Q: What does MACE-MPA-0 (machine-learned potential) give for In3GaAl2N6 (space group Cm) (-2.4% biaxial strain in the (001) plane)?
A: The V/N is 12.9 Å3/atom.

Task: estimate the PW91 result for K2CdSe2O6 (space group R-3m) (remark: doubtful: it includes the strain energy of another functional's geometry).
Answer: formation enthalpy -1.26 eV atom⁻¹

Task: estimate the PBEsol result for ordered Ta0.5Nb0.5N (space group P-6m2) (+3% uniaxial strain along [11-20]).
Answer: density of states within about 0.2 eV of the Fermi energy 0.076 states/eV per atom, energy difference ΔE with respect to the unstrained lattice 15.18 meV per atom and uniaxial stress σ (positive in tension) 15.10 GPa

Task: estimate the PBEsol result for TiRuO3 (space group R3c) (-1% uniaxial strain along [0001]).
Answer: energy difference ΔE with respect to the unstrained lattice 0.540 meV per atom and uniaxial stress σ (positive in tension) -1.622 GPa

Q: What does LDA give for TiMoPt3Co3 (space group P-4m2) (on the lattice of TiMoRu3Co3)?
A: The computed band gap is 0.00 eV.

Task: estimate the GW (G₀W₀@LDA) result for NaMgSb (space group P4/nmm).
Answer: computed direct gap Eg,dir 1.769 eV

Task: estimate the r2SCAN result for B2 NiAl (at 2.5 GPa).
Answer: V/N 11.6 Å3/atom
When NiAl (Pm-3m) at ambient pressure is measured, the volume is 11.96 Å³/atom (diffraction).

Task: estimate the WC result for CdCuO2 (space group R3m) (+0.5% uniaxial strain along [0001]).
Answer: magnetization M 0.00 μB/atom

Q: What does r2SCAN+rVV10 give for MoP (space group P-6m2)?
A: The basal-plane resistivity scaling figure of merit (ρ0λ) is 13.04 10⁻¹⁶ Ω m² and the ρ0λ along c is 9.155 10⁻¹⁶ Ω m².

Q: What does optB88-vdW give for YPtBi (space group F-43m) (-2% uniaxial strain along [111]) (remark: doubtful: so small a gap may close between the k-points)?
A: The computed band gap is 0.04 eV.

Task: estimate the EAM (force field) result for Co3Ag3Al2 (space group Fmmm).
Answer: shear modulus (VRH average) 50.30 GPa and Young's modulus E in the Hill approximation 135.2 GPa

Q: What does PET-OMat-S (machine-learned potential) give for β-Sn3N4?
A: The shear modulus (VRH average) is 29.66 GPa, the Young's modulus E in the Hill approximation is 81.61 GPa, the second-order elastic constant C11 is 148.2 GPa, the second-order elastic constant C12 is 99.39 GPa, the second-order elastic constant C13 is 64.47 GPa and the second-order elastic constant C33 is 240.3 GPa.
Experimentally, Sn3N4 (γ, spinel, Fd-3m) has a shear modulus of 64 GPa (nanoindentation).